Simulation summary

Within rev-vdW-DF2, In3Ga5Se5S3 (space group P3m1) is found to have an effective mass of electrons of 0.11 m_e.
AlPd2Mn2Ti2Ge (space group #115) was studied in GGA-PBEsol, where its formation energy equals -0.45 eV/atom.
Within HSEsol, ordered Si1.5Ge0.5C (space group #36) (under uniaxial strain of -0.5% in the [100] direction) is found to have a computed Eg (direct) of 2.031 eV.
In experiments on Zr2La2O7 (Fd-3m), the volume is 14.35 Å³/atom (diffraction). Within r²SCAN, Zr2La2O7 (space group #4) is found to have a volume per atom of 14.4 Å^3/atom.
Within r²SCAN, Ni3Pt2Pd3Fe8 (space group #38) is found to have a density of states within about 0.4 eV of the Fermi energy of 0.586 states/eV per atom, a spin polarization P close to the Fermi level of -54.15 % and a maximum local spin moment of 3.069 Bohr magnetons.
GaRu3C (space group #221) (using the Co3GaC cell parameters) was studied in HSE, where its VRH Poisson's ratio equals 0.310, its isotropic aggregate VP equals 9.559 km/s, its aggregate shear-wave velocity VS equals 5.015 km/s and its Debye temperature from elastic wave velocities equals 777.7 K.
Cs2ScI5 (space group P4/mmm) (+1.5% uniaxial strain along [001]) was studied in DSH, where its computed Eg (direct) equals 4.729 eV.
rhombohedral BiBaO3 (space group #148) (shear strain of +3.6% between the [0001] and [11-20] directions) was studied in HSE (remark: doubtful: the cells may differ in a second way, such as a distortion that only some of them made, so their differences needn't come from the stated change), where its average nearest-neighbor distance equals 2.249 angstrom, its d_min(Ba–first shell) equals 2.716 angstrom and its longest Ba bond length in the first coordination shell equals 2.808 angstrom.
Within rVV10, Pt2TaSSe5 (space group #156) is found to have a lowest zone-centre optic mode frequency (negative when imaginary) of 20.85 cm^-1.
In9PdNi5 (space group #157) was studied in r2SCAN+rVV10, where its density of states within about 0.4 eV of the Fermi energy equals 0.313 states/eV per atom.
Pb3SnCo8Mn4 (space group #221) (under uniaxial strain of +1.6% in the [001] direction) was studied in GGA-PBEsol, where its mass per unit volume equals 11.07 g/cm3, its average nearest-neighbor distance equals 2.574 angstrom, its d_min(Co–first shell) equals 2.555 angstrom, its longest Co bond length in the first coordination shell equals 3.084 angstrom and its average Poisson strain equals -0.596 %.
Mn4OsGa (space group C2/m) was studied in optPBE-vdW (remark: doubtful), where its net magnetization equals 0.33 μB/atom.